Calculated properties

formula & symmetry & method & result & lab value \\
\hline
AcYRb$_2$S$_4$ & P2/m & HSE06 & theoretical E$_g$ (direct) 3.42 eV; theoretical E$_g$ (with SOC) 3.33 eV; theoretical direct gap E$_g$,dir with spin-orbit coupling included 3.35 eV & - \\
TiVMoO6 & P42nm & HSE06 & theoretical E$_g$ (direct) 1.72 eV & - \\
Cs2HgO2 & I4/mmm & HSE06 & theoretical E$_g$ (direct) 3.59 eV; theoretical E$_g$ (with SOC) 3.42 eV; theoretical direct gap E$_g$,dir with spin-orbit coupling included 3.52 eV & - \\
magnesium scandium sulfide thiospinel & - & GW (G₀W₀@r²SCAN) & theoretical E$_g$ (direct) 3.38 eV; quasiparticle renormalization factor Z at the VBM 0.76; quasiparticle renormalization factor Z at the CBM 0.76 & band gap 3.0 eV (powder, 300 K, optical) \\
AgLaTeSe & P2$_1$/c & r²SCAN+rVV10 & theoretical E$_g$ (direct) 0.90 eV; theoretical E$_g$ (with SOC) 0.74 eV & - \\
ZrLi$_2$Cs$_2$Te$_4$ & C222 & HSE06 & theoretical E$_g$ (direct) 2.47 eV; theoretical E$_g$ (with SOC) 2.34 eV; theoretical direct gap E$_g$,dir with spin-orbit coupling included 2.43 eV & - \\
SnAu$_2$BaTe$_4$ & I222 & r²SCAN+rVV10 & theoretical E$_g$ (direct) 0.09 eV; theoretical E$_g$ (with SOC) 0.09 eV & - \\
LaScMoO6 & P312 & HSE06 & theoretical E$_g$ (direct) 3.96 eV; theoretical E$_g$ (with SOC) 3.96 eV & - \\
Cs$_2$SbCl$_6$ & I4$_1$/amd & HSE06 & theoretical E$_g$ (direct) 0.29 eV; theoretical E$_g$ (with SOC) 0.16 eV; theoretical direct gap E$_g$,dir with spin-orbit coupling included 0.29 eV & - \\
Rb$_2$Se$_2$O$_7$ & C2/c & HSE06 & theoretical E$_g$ (direct) 5.42 eV; theoretical E$_g$ (with SOC) 5.37 eV & - \\
RbCu3O2 & P-3m1 & HSE06 & theoretical E$_g$ (direct) 2.82 eV; theoretical E$_g$ (with SOC) 2.73 eV & - \\
Co$_2$AgF$_{12}$ & P-1 & HSE06 & theoretical E$_g$ (direct) 1.95 eV & - \\